Comparing methods with experiment: resistivity at 300 K

Pd3B (Pnma). Experiment gives 10 μΩ cm (293 K). Calculations give 15 μΩ cm with r2SCAN.

fluorite-type CoSi2 (Fm-3m). In the lab it is 15 μΩ cm (single crystal, 298 K, high residual resistivity from defects) and 17.25 μΩ cm. Calculations give 9.01 μΩ cm with phonons alone in r2SCAN, at 300 K, 8.95 μΩ cm with r2SCAN and 9.082 μΩ cm with PBEsol.

monoclinic Cr3Se4. In the lab it is 1100 μΩ cm (polycrystal, 300 K, van der Pauw). Calculations give 63 μΩ cm with PBEsol.

YbCu2Ge2 (I4/mmm). In the lab it is 20 μΩ cm (polycrystal, 295 K). Calculations give 9.97 μΩ cm with r2SCAN and 9.81 μΩ cm with PBEsol.

filled Re3B-type V3PN. In the lab it is 340 μΩ cm (polycrystal, 300 K, DC four-probe). Calculations give 70.75 μΩ cm with PBEsol.

LaCrAsO (P4/nmm). In the lab it is 3800 μΩ cm (polycrystal, 300 K, four-probe). Calculations give 91 μΩ cm with PBEsol.

Fe2AlB2 MAB phase. In the lab it is 230 μΩ cm (polycrystal, 295 K). Calculations give 31.77 μΩ cm with phonons alone in PBEsol, with the spins held in order, at 300 K and 32 μΩ cm with PBEsol.

AuCu3-type YIn3 (Pm-3m). Experiment gives 8 μΩ cm (single crystal, 295 K, four-wire resistance). Calculations give 13.45 μΩ cm with phonons alone in r2SCAN, at 300 K, 13.2 μΩ cm with r2SCAN and 12.67 μΩ cm with PBEsol.

V2AlC MAX phase. Measurements give 25 μΩ cm (211 MAX phase, 300 K), 26 μΩ cm (295 K) and 80 μΩ cm (polycrystal, 295 K, four-probe). Calculations give 16.25 μΩ cm with PBEsol, 19 μΩ cm with r2SCAN and 18.59 μΩ cm with phonons alone in r2SCAN, at 300 K.

FeB-type LaSi (Pnma). In the lab it is 340 μΩ cm (293 K). Calculations give 59.84 μΩ cm with PBEsol and 66.98 μΩ cm with r2SCAN.

In (I4/mmm). Experiment gives 8.37 μΩ cm (A6). Calculations give 10.34 μΩ cm with r2SCAN, 7.724 μΩ cm with PBEsol and 10.13 μΩ cm with phonons alone in r2SCAN, at 300 K.

NiTa3S6 (P6322). Measurements give 240 μΩ cm (298 K, layered crystal). Calculations give 120 μΩ cm with PBEsol.

CrB-type CaSi (Cmcm). Measurements give 61.8 μΩ cm (CrB type, 300 K, four-point van der Pauw) and 282 μΩ cm (polycrystal, 273 K). Calculations give 36.91 μΩ cm with r2SCAN and 32.11 μΩ cm with PBEsol.

Nb2SnC MAX phase (P63/mmc). Measurements give 57.7 μΩ cm (211 MAX phase, 300 K). Calculations give 18.06 μΩ cm with the Boltzmann equation for a metal (on r2SCAN's electron-phonon coupling, with PBEsol's spin-orbit correction), 18 μΩ cm with r2SCAN, 14.76 μΩ cm with PBEsol and 15 μΩ cm with PBEsol + spin-orbit coupling.

cubic perovskite BaMoO3 (Pm-3m). Measurements give 2000 μΩ cm (300 K). Calculations give 9.08 μΩ cm with PBEsol.

D03 Fe3Al. In the lab it is 80 μΩ cm. Calculations give 15.96 μΩ cm with phonons alone in PBEsol, with the spins held in order, at 300 K and 16 μΩ cm with PBEsol.